First-principles data

Formula & Symmetry & Case & Theory & Remark & Result & observed \\
\hline
rhombohedral SrIrNiZn & #160 & - & r2SCAN & - & ρ(300 K) 21 μΩ cm & - \\
cubic dicopper antimonide & #225 & - & OFR2 & - & V/N 18 A^3/atom & Cu2Sb (P4/nmm): volume 16.28 Å³/atom (diffraction) \\
triclinic CuGeF$_{6}$ & #2 & - & SevenNet-0 (machine-learned potential) & - & shear modulus (VRH average) 19.15 GPa; isotropic Young's modulus in the Voigt–Reuss–Hill (VRH) scheme 45.98 GPa; ν$_{VRH}$ 0.200; polycrystalline longitudinal sound velocity 3.536 km/s; transverse wave speed c$_{T}$ in a polycrystalline solid 2.165 km/s; Debye temperature from elastic wave velocities 304.9 K & - \\
Rb2NaTa3O9 & P-3m1 & - & r2SCAN-L & doubtful & hole effective mass (harmonic mean over directions) 1.574 m₀ & - \\
tetragonal lithium aluminum oxide & #122 & in the LiGaO$_{2}$ lattice & r2SCAN+D3(BJ) & - & calculated E$_{g}$ (direct) 5.830 eV & - \\
tetragonal germania & - & -2.25% biaxial strain in (110), no Poisson relaxation & OFR2 & - & E(ε) − E(0) 21.78 meV per atom; average of the two in-plane principal stresses (tension taken as positive) -17.53 GPa & - \\
N & C2/c & at 4 GPa & rVV10 & - & maximum first-shell bond length around nitrogen 1.103 Å; relative volume change -28.24 % & - \\
AuBr3 & P-1 & - & HSE06+D3 & - & lowest zone-centre optic mode frequency (negative when imaginary) 31.28 1/cm & - \\
BiSeO & I4/mmm & - & SCAN+rVV10 & - & m$_{e}$* 0.27 m₀ & - \\
tetragonal germanium(IV) sulfide & #141 & - & MACE-MPA-0 (machine-learned potential) & - & V/N 21 A^3/atom & GeS2 (I-42d): volume 22.88 Å³/atom (diffraction) \\
8H-silicon carbide & - & +1% biaxial strain in (0001), no Poisson relaxation & r2SCAN & - & E(ε) − E(0) 3.907 meV per atom; average of the two in-plane principal stresses (tension taken as positive) 6.045 GPa & - \\
rhombohedral CsClF$_{6}$ & #148 & - & r2SCAN & - & lowest zone-centre optic mode frequency (negative when imaginary) 63.48 1/cm; mean high-frequency relative permittivity 2.419; orientationally averaged refractive index in the long-wavelength limit 1.555; birefringence Δn (n$_{e}$ − n$_{o}$) 0.016 & - \\
trigonal HfCrC & #156 & - & PBEsol+SOC & - & electronic density of states near the Fermi level (within about 0.2 eV) 0.938 states/eV per atom; maximum local spin moment 1.000 Bohr magnetons; maximum absolute site-resolved orbital moment m$_{orb}$ 0.009 Bohr magnetons & - \\
cubic Ge$_{3}$As$_{4}$ & #215 & - & rev-vdW-DF2 & - & V/N 24 A^3/atom & - \\
trigonal NiCu$_{2}$ & #164 & - & HSEsol & - & electronic density of states near the Fermi level (within about 0.2 eV) 0.403 states/eV per atom; average electron speed at the Fermi level 7.006 10⁵ m/s & - \\
trigonal Ba$_{2}$SrAs$_{2}$ & #164 & (0001)-plane biaxial strain: +0.75% & HSE06 & - & lattice parameter along the a axis 5.494 Å; lattice constant c 7.031 Å; ρ$_{calc}$ 4.627 g/cm3; average nearest-neighbour interatomic distance 3.291 Å; minimum distance from As to its nearest neighbors 3.241 Å; maximum first-shell bond length around arsenic 3.573 Å & - \\